{"compound": "Si₅C", "space_group": "I4̄m2, #119", "method": "r²SCAN", "volume [Å³/atom]": 16.5}
{"compound": "ordered Rb₁.₅K₀.₅S", "space_group": "P4̄m2, #115", "method": "GGA-PBEsol", "mean electron effective mass [m_e]": 0.34}
{"compound": "BaMgZnSe3", "space_group": "Cmcm", "method": "PET-OMat-S (machine-learned potential)", "volume [Å³/atom]": 25.9}
{"compound": "GaGeP", "space_group": "P3m1, #156", "method": "HSE06", "lowest optical phonon at the zone centre (negative if imaginary) [cm⁻¹]": 67.28}
{"compound": "BeZn3Se4", "space_group": "Pm", "system": "+0.8% biaxial strain in the (010) plane", "method": "r²SCAN", "energy relative to the unstrained cell [meV/atom]": 1.133, "mean in-plane stress, positive in tension [GPa]": 1.059}
{"compound": "bcc SeF₆", "method": "rev-vdW-DF2", "remark": "doubtful: two programs disagree under rev-vdW-DF2", "volume [Å³/atom]": 16.2}
{"compound": "RuSn", "space_group": "Pm-3m", "method": "r²SCAN", "lattice constant a [Å]": 3.208, "density [g/cm³]": 11.05, "mean distance to the nearest neighbour [Å]": 2.778}
{"compound": "Y₂Ir₂Ga", "space_group": "Immm, #71", "method": "vdW-DF3-opt1", "density of states within about 0.2 eV of the Fermi level [states/eV per atom]": 0.556}
{"compound": "MgCuInTe₂S", "space_group": "Cm, #8", "method": "HSE06", "remark": "doubtful: it includes the strain energy of another functional's geometry", "formation energy [eV/atom]": -0.67}
{"compound": "Nb4SnC2P", "space_group": "P-6m2", "method": "optB88-vdW", "volume [Å³/atom]": 14.9}
{"compound": "H₂InI₅", "space_group": "P1, #1", "method": "M11", "calculated band gap [eV]": 7.86}
{"compound": "Sc₂Se₃", "space_group": "C2/m, #12", "method": "GGA-PBEsol", "hole mass (harmonic mean over directions) [m_e]": 0.291, "shear modulus (Hill average) [GPa]": 35.64, "Young's modulus (Hill average) [GPa]": 87.18, "energy relative to the R-3 structure [meV/atom]": -22.07, "Poisson's ratio (Hill average)": 0.223}
{"compound": "NiAlF₆", "space_group": "C2/m, #12", "method": "rVV10", "shear modulus (Hill average) [GPa]": 32.64, "Young's modulus (Hill average) [GPa]": 81.06, "largest spin moment on one atom [μB]": 0.842, "Poisson's ratio (Hill average)": 0.241}
{"compound": "LaAu₂Ag₂", "space_group": "I4/mmm, #139", "method": "PET-OMat-S (machine-learned potential)", "bulk modulus [GPa]": 79}
{"compound": "Mg₂NbN₃", "space_group": "C2/c, #15", "method": "HSE06", "calculated band gap [eV]": 2.37}
{"compound": "SnGeSe₃", "space_group": "R3̄, #148", "method": "rVV10", "formation energy [eV/atom]": -0.17}
{"compound": "Lu4O", "space_group": "Pm-3m", "method": "r²SCAN", "phonon-limited resistivity at 300 K [μΩ cm]": 71.9}
{"compound": "AgHgAlTe₃", "space_group": "Cm, #8", "method": "PBEsol+U", "volume [Å³/atom]": 31.5}
{"compound": "Sr₂ScPO₆", "space_group": "Fm3̄m, #225", "method": "MACE-MPA-0 (machine-learned potential)", "remark": "without LO-TO splitting", "highest zone-center phonon frequency [cm-1]": 725}
{"compound": "CaPd2As4", "space_group": "I4/mmm", "method": "revTPSS", "density of states within about 0.4 eV of the Fermi level [states/eV per atom]": 0.341}
{"compound": "Ta2VCo", "space_group": "Immm", "method": "HSE06", "remark": "doubtful", "volume [Å³/atom]": 15.6}
{"compound": "PbGeP2", "space_group": "I-42d", "method": "PET-OMAD-S (machine-learned potential)", "highest zone-centre vibration of the computed cell [cm⁻¹]": 368.5}
{"compound": "Nb2AlC", "space_group": "R-3m", "method": "PET-OMat-S (machine-learned potential)", "formation energy [eV/atom]": -0.44}
{"compound": "InCl", "space_group": "Cmcm, #63", "method": "TPSSh", "volume [Å³/atom]": 29.4, "measured": "InCl (P213): volume 29.56 Å³/atom (diffraction)"}
{"compound": "PbZn3Se4", "space_group": "P-43m", "system": "on the lattice of PbZn3S4", "method": "HSE06", "remark": "without LO-TO splitting", "highest zone-center phonon frequency [cm-1]": 247}
{"compound": "PtS", "space_group": "P4₂/m, #84", "system": "-4.5% uniaxial strain parallel to [110]", "method": "LDA", "remark": "doubtful: the gap is so narrow that the bands may be crossed or inverted", "calculated smallest direct gap [eV]": 0.106, "measured": "PtS (tetragonal, B17, P42/mmc): band gap 0.64 eV (polycrystal, thermal gap, p-type)"}
{"compound": "Cs₂SeF₂Br₄", "space_group": "I4/mmm, #139", "method": "rMS-RPBEl", "formation energy [eV/atom]": -1.32}
{"compound": "BiGaO₂S", "space_group": "P4mm, #99", "method": "GGA-PBEsol", "remark": "without LO-TO splitting", "highest zone-center phonon frequency [cm-1]": 509}
{"compound": "K₂NaAgO₂", "space_group": "P4̄m2, #115", "method": "r²SCAN+D3(BJ)-ATM", "remark": "doubtful", "static dielectric constant": 16.4}
{"compound": "Sr₃S₂Te", "space_group": "P3̄m1, #164", "method": "PET-OMAD-S (machine-learned potential)", "remark": "without LO-TO splitting", "highest zone-center phonon frequency [cm-1]": 239}
{"compound": "ordered Hg₀.₆Zn₀.₄Se", "space_group": "R3m, #160", "method": "PET-MAD-S 1.6 (machine-learned potential)", "shear modulus (Hill average) [GPa]": 17.95, "Young's modulus (Hill average) [GPa]": 48.17, "elastic constant C11 [GPa]": 75.05, "elastic constant C12 [GPa]": 36.41, "elastic constant C13 [GPa]": 34.73, "elastic constant C33 [GPa]": 97.57}
{"compound": "BS", "space_group": "Fm3̄m, #225", "method": "r²SCAN+rVV10", "density [g/cm³]": 3.361, "mean distance to the nearest neighbour [Å]": 2.196, "lattice constant a [Å]": 4.392, "shortest distance from B to another atom [Å]": 2.196}